First-principles data

We ran r2SCAN+rVV10 on CaB6 (Pm-3m) and found that its formation energy per atom is -0.5 eV atom⁻¹. In the lab, it shows a formation enthalpy of -28.6 kcal/mol (298 K). We ran LDA on YGa2 (P6/mmm) and found that its formation energy per atom is -0.7 eV atom⁻¹. In the lab, it shows a formation enthalpy of -204 kJ/mol (give or take 0.024, by direct synthesis calorimetry). We ran LAK on cuprostibite (Cu2Sb) and found that its formation energy per atom is 0.0 eV atom⁻¹. Measurements on it find a formation enthalpy of -12.6 kJ/mol (γ). We ran PBEsol on CoBr2 (P-3m1) and found that its formation energy per atom is -0.3 eV atom⁻¹. As measured, it has a formation enthalpy of -220.9 kJ/mol, or -0.7632 eV/atom (C6, 298 K). We ran HSEsol on cubic Laves phase TaCo2 and found that its formation energy per atom is 0.0 eV atom⁻¹. We ran PBE0 on Cs2Hg6S7 (P42nm) and found that its formation energy per atom is -0.5 eV atom⁻¹. We ran vdW-DF2 on AgGaTe2 (I-42d) and found that its formation energy per atom is -0.3 eV atom⁻¹. As measured, AgGaTe2 (I-42d) has a formation enthalpy of -119.6 kJ/mol (298 K, EMF). We ran HSE06 on L12 CrPt3 (Pm-3m) and found that its formation energy per atom is -0.3 eV atom⁻¹. We ran r²SCAN on ThSi2-type BaGe2 (I41/amd) and found that its formation energy per atom is -0.6 eV atom⁻¹. When C15 ZrFe2 (Fd-3m) is calculated with PBE0, the formation energy per atom is -0.2 eV atom⁻¹. Measurements on it find a formation enthalpy of -75 kJ/mol, or -0.259 eV per atom (give or take 0.021, at 298 K, from a review of thermodynamic studies). We ran revPBE on Bi3(TeO6)(BO3) (P63) and found that its formation energy per atom is -1.3 eV atom⁻¹. We ran revPBE on KOH (P21/c) and found that its formation energy per atom is -1.2 eV atom⁻¹. As measured, KOH (monoclinic, P21/m) has a formation enthalpy of -424.7 kJ/mol (298.15 K).